Simulation summary

hexagonal AlNaO₂ (space group P6₃/mmc, No. 194) by PBE0 -> calculated band gap Eg 3.92 eV
tetragonal NiPtNb₂ (space group P4/mmm, No. 123) by PET-OMat-S (machine-learned potential) -> bulk elastic modulus 201 GPa
hexagonal GaInBP₃ (space group P6₃mc, No. 186), -3% biaxial strain parallel to (0001) by GAM -> lowest optical phonon frequency at Γ (imaginary shown as negative) 45.82 cm⁻¹
trigonal Ta₂BaO₆ (space group P-31m, No. 162) by HSE12s -> lowest optical phonon frequency at Γ (imaginary shown as negative) 46.31 cm⁻¹
geikielite (MgTiO3) (space group R-3) by AM05 -> mean atomic volume 10.2 A^3/atom; vs experiment: volume 10.25 Å³/atom (diffraction)
tetragonal NbTa₂ (space group P4/nmm, No. 129) by DFT-PBEsol -> lowest optical phonon frequency at Γ (imaginary shown as negative) 52.54 cm⁻¹
tetragonal NiRuW₂ (space group P4/mmm, No. 123) by AM05 -> average DOS within approximately ±0.2 eV of the Fermi level 0.567 states/eV per atom, average vF 4.999 10⁵ m/s
orthorhombic ordered In₀.₇₅Al₀.₂₅As₀.₅Sb₀.₅ (space group Cmm2, No. 35), [010] axis strained uniaxially by +1% by hybrid DFT (HSE06) -> lattice constant a 8.772 Å, b lattice parameter 8.909 Å, unit cell dimension c 6.196 Å, ρ_calc 5.245 g/cm^3, average nearest-neighbour interatomic distance 2.618 Å, shortest As–neighbor distance in the first coordination shell 2.518 Å
chalcopyrite BeSiN₂ (space group I-42d, No. 122), +0.75% biaxial strain parallel to (100) by PBEsol on HSE06 bands with spin–orbit coupling -> electron drift mobility at 300 K, perpendicular to the strain plane 876.0 cm²/Vs, direction-averaged hole drift mobility at 300 K 72.13 cm²/Vs, ⟨μh⟩ in the strained plane (300 K) 69.81 cm²/Vs, hole mobility perpendicular to the strained plane at 300 K 76.77 cm²/Vs
AlMo₂C MAX phase by DFT (r2SCAN) -> calculated band gap Eg 0.00 eV
orthorhombic TiHf₂N (space group Cmmm, No. 65) by HISS -> average DOS within approximately ±0.2 eV of the Fermi level 0.377 states/eV per atom, average vF 4.545 10⁵ m/s
tetragonal BSi₂P (space group I-42d, No. 122), pressurized to 8 GPa by PET-MAD-S 1.6 (machine-learned potential) -> mean atomic volume 14.3 A^3/atom
orthorhombic GaPd₂Pt (space group Fmmm, No. 69) by DFT (r2SCAN) -> average DOS within approximately ±0.4 eV of the Fermi level 0.538 states/eV per atom
orthorhombic Zn₆SeSTe₄ (space group I222, No. 23) by DFT-PBEsol (remark: without LO-TO splitting) -> highest-frequency Γ mode without LO–TO splitting 273 cm⁻¹
4H-SnS₂, +1.12% shear deformation between [1-100] and [0001] by DFT (LDA) -> calculated minimum direct energy gap 1.420 eV; vs experiment: unstrained SnS2 (CdI2 type, P-3m1): smallest direct gap 2.88 eV (single crystal, forbidden direct transitions, optical absorption)
TiMoC (space group P31m) by DFT (r2SCAN) -> lattice constant a 5.215 Å, unit cell dimension c 4.783 Å, ρ_calc 6.892 g/cm^3, average nearest-neighbour interatomic distance 2.108 Å
rhombohedral Zr₂BiNaO₆ (space group R3, No. 146) by HSE03+SOC -> mean atomic volume 13.7 A^3/atom
tetragonal ThSiSe (space group I4/mmm, No. 139), +1.5% shear deformation between [110] and [001] by r2SCAN-L -> average DOS within approximately ±0.2 eV of the Fermi level 0.130 states/eV per atom, E_strain 0.980 meV atom⁻¹, shear stress τ 0.881 GPa
cubic RbBTiO₄ (space group F-43m, No. 216) by DFT-PBEsol (remark: without LO-TO splitting) -> highest-frequency Γ mode without LO–TO splitting 1041 cm⁻¹
VP4 (space group C2/c), -2.4% biaxial strain in the (100) plane, other dimensions held by PBEsol+DMFT -> largest long-lived d-shell local moment in the paramagnetic state 0.453 μ_B, largest instantaneous d-shell moment m_inst 1.910 μ_B, QP mass enhancement 1.453
KGaGe (space group P63/mmc) by BEEF-vdW -> bulk elastic modulus 25 GPa
cubic MnZrCa₂O₆ (space group Fm-3m, No. 225) by MS-B86bl (remark: not the ground state) -> calculated band gap Eg 2.06 eV
cubic AlMn₂V (space group Fm-3m, No. 225) by DFT (r2SCAN) (remark: doubtful) -> lowest optical phonon frequency at Γ (imaginary shown as negative) 191.8 cm⁻¹
orthorhombic Al₂Ga₃InSb₆ (space group C222, No. 21) by DFT (r2SCAN) (remark: without LO-TO splitting) -> highest-frequency Γ mode without LO–TO splitting 311 cm⁻¹
V2Ta3 (space group R-3m) by MACE-MPA-0 (machine-learned potential) -> mean atomic volume 16.4 A^3/atom
cubic Ga₂CuRu (space group Fm-3m, No. 225) by DFT (LDA) -> calculated band gap Eg 0.00 eV
Fe6SnGe (space group P4/mmm) by LDA (VWN) -> average DOS within approximately ±0.2 eV of the Fermi level 1.037 states/eV per atom, electron spin polarization in an energy window around EF -57.19 %, max. atomic spin moment ms 2.270 μ_B
monoclinic Cu₃AsS₂Se₂ (space group C2, No. 5) by MACE-MPA-0 (machine-learned potential) -> lowest optical phonon frequency at Γ (imaginary shown as negative) 67.93 cm⁻¹
hexagonal Co₃Ta₄ (space group P6/mmm, No. 191) by MS-PBEl -> average DOS within approximately ±0.2 eV of the Fermi level 0.833 states/eV per atom
tetragonal AlGaInBAs₄ (space group I-4, No. 82), using the InGaAlBP₄ cell parameters by DFT (LDA) -> calculated band gap Eg 0.81 eV
orthorhombic AgMo₃ (space group Cmmm, No. 65) by PET-OMAD-S (machine-learned potential) -> shear modulus (VRH average) 53.44 GPa, VRH Young's modulus 148.0 GPa, νH 0.384, longitudinal sound speed in the polycrystalline material 5.198 km/s, transverse acoustic velocity vT in polycrystalline form 2.253 km/s, Debye characteristic temperature from elastic data 303.2 K
rhombohedral Sn₂AlCuO₆ (space group R3, No. 146) by SevenNet-0 (machine-learned potential) -> elastic stiffness c44 53.26 GPa, νH 0.312, longitudinal sound speed in the polycrystalline material 6.063 km/s, transverse acoustic velocity vT in polycrystalline form 3.168 km/s, Debye characteristic temperature from elastic data 469.9 K